Calculated properties

| crystal | symmetry | system | measured | theory | remark | result |
|---|---|---|---|---|---|---|
| TaWC | P3m1 | - | - | PET-OMAD-S (machine-learned potential) | - | bulk elastic modulus 276 GPa |
| cubic ZrPtGe | F-43m, No. 216 | -3% axial strain in the [110] direction | unstrained ZrPtGe (Pnma): volume 16.91 Å³/atom (295 K, diffraction) | SevenNet-l3i5 (machine-learned potential) | - | volume 20 A^3/atom |
| cubic AgCuIn | F-43m, No. 216 | - | - | GGA-PBEsol | - | DOS near EF (about ±0.2 eV) 0.376 states/eV per atom; mean Fermi velocity ⟨vF⟩ 11.79 10⁵ m/s; Voigt–Reuss–Hill shear modulus 14.74 GPa; VRH-averaged elastic modulus E 41.85 GPa; elastic stiffness constant C11 107.5 GPa; elastic stiffness constant C12 77.26 GPa |
| CuAu-ordered GaAlN2 | P-4m2, No. 115 | - | - | GGA-PBEsol | - | elastic stiffness constant C33 274.5 GPa; elastic stiffness constant C44 162.0 GPa; Poisson's ratio from the Hill-averaged bulk and shear moduli 0.261; empirically estimated Vickers hardness 16.79 GPa; longitudinal wave velocity of the polycrystalline aggregate 8.523 km/s; polycrystalline transverse sound velocity 4.845 km/s |
| fluorite-type SrF2 | - | - | bulk modulus 69 GPa | PET-OMAD-S (machine-learned potential) | - | bulk elastic modulus 74 GPa |
| rhombohedral MgGeN2 | R3m, No. 160 | - | - | PET-MAD-S 1.6 (machine-learned potential) | without LO-TO splitting | top zone-centre optical mode 854 cm^-1 |
| rhombohedral HgZnS2 | R3m, No. 160 | - | - | GGA-PBEsol | - | elastic stiffness constant C33 121.3 GPa; elastic stiffness constant C44 20.63 GPa; Poisson's ratio from the Hill-averaged bulk and shear moduli 0.349; longitudinal wave velocity of the polycrystalline aggregate 3.952 km/s; polycrystalline transverse sound velocity 1.903 km/s; Debye temperature (elastic) 226.6 K |
| rock-salt BaS | - | ε_biax = +1.5% in the (111) plane, all other strains zero | - | GGA-PBE | - | electron effective mass 0.44 m0 |
| hexagonal BaScGeH | P-6m2, No. 187 | - | - | LDA | without LO-TO splitting | top zone-centre optical mode 755 cm^-1 |
| trigonal Ni2Ga3 | P-3m1, No. 164 | - | - | GGA-PBEsol | - | formation enthalpy -0.5 eV/atom |
| trigonal LaAl2Ge2 | P-3m1, No. 164 | -2% axial strain in the [0001] direction | unstrained LaAl2Ge2 (P-3m1): volume 22.43 Å³/atom (diffraction) | MACE-MPA-0 (machine-learned potential) | - | volume 23 A^3/atom |
| trigonal Al2BSb3 | P3m1, No. 156 | - | - | GGA-PBEsol | - | crystallographic density Dx 4.668 g/cc; average nearest-neighbour interatomic distance 2.475 Å; unit cell dimension a 4.131 Å; lattice parameter c 10.35 Å; Sb-site bond distance averaged over the first neighbor shell 2.538 Å |
| GeSiC2 | R3m | -1.2% biaxial strain in the (11-20) plane | - | GGA-PBEsol | - | calculated E_gap 0.2 eV |
| rutile SnO2 | P42/mnm | -1% biaxial strain in the (001) plane | unstrained SnO2 (rutile, P42/mnm): band gap 3.5 eV | HSE06+D3(BJ) | - | calculated E_gap 2.9 eV |
| Ag2CuIn | P-6m2 | - | - | PET-OMAD-S (machine-learned potential) | - | formation enthalpy 0.1 eV/atom |
| β-Sn | - | - | volume 27.06 Å³/atom (298 K, diffraction) | SevenNet-0 (machine-learned potential) | - | volume 29 A^3/atom |
| cubic ZrW3N4 | Pm-3m, No. 221 | - | - | r²SCAN | - | volume 11 A^3/atom |
| half-Heusler NbCoSb | F-43m | - | - | GGA-PBEsol | - | elastic stiffness constant C44 54.38 GPa; Poisson's ratio from the Hill-averaged bulk and shear moduli 0.331; longitudinal wave velocity of the polycrystalline aggregate 5.450 km/s; polycrystalline transverse sound velocity 2.737 km/s; Debye temperature (elastic) 354.7 K |
| Nb2WCN2 | P-6m2 | - | - | GGA-PBEsol | - | unit cell dimension a 2.929 Å; lattice parameter c 8.579 Å; crystallographic density Dx 10.68 g/cc; average nearest-neighbour interatomic distance 2.181 Å |
| half-Heusler MgNiSb | - | - | - | GGA-PBEsol | - | bulk elastic modulus 93 GPa |
| tetragonal Hf2Au | I4/mmm, No. 139 | ε_biax = +1.6% in the (001) plane | - | GGA-PBEsol | - | ab-plane electron-phonon resistivity at 300 K 33.82 uOhm cm; phonon-limited resistivity along the c axis at 300 K 38.39 uOhm cm; electron-phonon coupling constant λ 0.402; electron mean free path at 300 K 6.632 nm |
| AlSb | F-43m | at 8 GPa | AlSb (F-43m) at ambient pressure: volume 28.86 Å³/atom (diffraction) | r²SCAN | - | volume 26 A^3/atom |
| trigonal YAlNAs | P3m1, No. 156 | - | - | MACE-MPA-0 (machine-learned potential) | - | volume 21 A^3/atom |
| tetragonal CSi3 | P-4m2, No. 115 | - | - | r²SCAN | - | crystallographic density Dx 2.721 g/cc; average nearest-neighbour interatomic distance 2.061 Å; unit cell dimension a 3.428 Å; lattice parameter c 4.999 Å; avg. NN distance at the C site (4 neighbors) 1.992 Å |